DFT results

Nd<sub>2</sub>Te<sub>3</sub> (#62) by B3LYP (remark: 4f levels left out) -> calculated minimum direct band gap 1.13 eV [experimental value: Nd2Te3 (Th3P4 type, I-43d): band gap = 0.6 eV]
zinc-blende SiC by PBEsol -> bulk elastic modulus 222 GPa [experimental value: bulk modulus = 225 GPa (β (3C), 298 K, from elastic constants)]
CdO (Fm-3m) by PET-OMATPES (a learned potential that was trained on r2SCAN), at its own relaxed structure and not DFT's -> cell volume per atom 13.2 Å³/atom [experimental value: volume = 12.95 Å³/atom (diffraction)]
LaCoGe<sub>3</sub> (#107) by HSE06+D3 -> Debye temperature T<sub>D</sub> 391 K
cristobalite-type BPO<sub>4</sub> (#82), single point on the r2SCAN geometry by r2SCAN with independent particles and HSE06's gap, at long wavelengths -> index of refraction 1.58, birefringence Δn 0.0125 [experimental value: refractive index = 1.597 (high-cristobalite type, at 589 nm, mean index), size of the birefringence = 0.0056 (at 589 nm)]
thortveitite-type Mn<sub>2</sub>P<sub>2</sub>O<sub>7</sub> by PBE+D3 (remark: D3 may have made this false) -> E<sub>f</sub> -2.02 eV/atom
α-ZrCr<sub>2</sub> by BEEF-vdW -> cell length a 7.147 angstrom [experimental value: a = 7.205 Å (C15)]
MgTe2O5 (Pbcn) by r2SCAN+rVV10, corrected for spin-orbit coupling -> calculated minimum direct band gap 2.64 eV
TeCl<sub>4</sub> (#15) by vdW-DF2 -> cell length a 17.229 angstrom, lattice parameter b 10.719 angstrom, c lattice constant 15.381 angstrom, lattice angle β 116.80 °
cubic Laves phase LaRu<sub>2</sub> by rVV10 -> spin moment at the La site 0.00 Bohr magnetons, spin moment at the Ru site 0.00 Bohr magnetons
awaruite (FeNi<sub>3</sub>) by PBEsol -> C33 317 GPa, C44 150 GPa, C66 150 GPa [experimental value: C44 = 124 GPa (298 K)]
Mn<sub>3</sub>Ta<sub>2</sub>O<sub>8</sub> (#88) by B3LYP -> spin moment at the Mn site 4.26 Bohr magnetons
Sr-åkermanite (Sr<sub>2</sub>MgSi<sub>2</sub>O<sub>7</sub>) (#113) by LDA -> E<sub>f</sub> -3.32 eV/atom [experimental value: formation enthalpy = -3.3309 eV/atom (298 K)]
cubic SiB<sub>6</sub> by vdW-DF2 -> bulk elastic modulus 139 GPa
hematite (Fe<sub>2</sub>O<sub>3</sub>) by optB86b-vdW (remark: in its own antiferromagnetic order) -> net spin moment 0.00 μB/atom [experimental value: saturation moment per atom = 0.002 μB (α (hematite), in a saturating field, along perpendicular to [111], weak ferromagnetic moment of canted antiferromagnet)]
beta-Nb<sub>3</sub>Br<sub>8</sub> by BLYP (remark: it relaxed far from the starting structure) -> cell volume per atom 51.1 Å³/atom [experimental value: volume = 25.64 Å³/atom (diffraction)]
Rb<sub>2</sub>AgVS<sub>4</sub> (#70) by r²SCAN -> cell length a 5.818 angstrom, lattice parameter b 13.500 angstrom, c lattice constant 23.324 angstrom [experimental value: a = 5.82, b = 13.359, c = 23.184 Å (diffraction, on the paper's own axes)]
cubic Laves phase LaPt<sub>2</sub> by vdW-DF3-opt2 -> cell volume per atom 19.8 Å³/atom [experimental value: volume = 19.58 Å³/atom (diffraction)]
Cs<sub>3</sub>Bi<sub>2</sub>I<sub>6</sub>Cl<sub>3</sub> (#164), geometry optimized at the r²SCAN+rVV10 level by HSE06 -> calculated minimum direct band gap 2.68 eV [experimental value: optical gap = 2.07 eV]
α-Sm by HSE06+D3 (remark: perhaps far from converged in the k-mesh) -> Debye temperature T<sub>D</sub> 188 K [experimental value: Debye temperature = 169.5 K (limiting value at 0 K; ultrasonic or calorimetric, not stated which)]
corundum-type Mg<sub>4</sub>Nb<sub>2</sub>O<sub>9</sub> by HSE06 -> E<sub>f</sub> -2.84 eV/atom [experimental value: formation enthalpy = -4424 kJ/mol (powder, DSC heat of reaction of MgO with Nb2O5)]
monoclinic BiMnO<sub>3</sub> (#15) by r2SCAN+U, harmonic (remark: with Born charges and ε∞ in PBEsol+U) -> NAC-corrected ω<sub>max</sub> at Γ 607 1/cm
CsGdZnTe3 (Cmcm) by vdW-DF-cx (remark: in its own antiferromagnetic order) -> net spin moment 0.00 μB/atom
ThOTe (#129) by HSE06 (remark: it relaxed far from the starting structure) -> calculated E<sub>g</sub> 1.42 eV [experimental value: optical gap = 1.45 eV (at an unstated temperature, by optical absorption, on a single crystal)]